formula, space group, case, lab value, theory, remark, result
SnRb2O3, "Cmcm, #63", -, -, HSE06, -, "calculated smallest direct band-gap energy Eg,dir 3.93 eV; calculated Eg^SOC 3.93 eV"
V2CrKO7, "P2/c, #13", -, -, r²SCAN+U, -, density ρ 3.84 g/cm^3; formation energy with respect to competing phases 2 meV/atom
LaPdTl, P-62m, "neutral Pd vacancy, Pd-rich", -, r²SCAN, -, energy of formation 1.30 eV
orthorhombic Bi2SiO5, "Cmc21, #36", -, -, r²SCAN's harmonic phonons, -, "zero-point correction to Eg from r2SCAN phonons, excluding lattice expansion -362 meV; fixed-cell band-gap renormalisation at 300 K using r2SCAN phonons -464 meV"
chalcopyrite SnZnAs2, -, -, "band gap 0.7 eV (polycrystal, thermal gap from Arrhenius slope of high-temperature conductivity)", HSE06+D3, -, calculated band gap 0.91 eV
Mg3Sc6O, "R-3m, #166", -, -, r²SCAN, the magnetic order is undecided, magnetization M 0.44 μB/atom
AlZnAsSe, "R3m, #160", -, -, HSE06+D3, -, magnetization M 0.00 μB/atom
Ca2RhZn6, P-3m1, (0001) surface, -, r²SCAN, -, vacuum work function 4.03 eV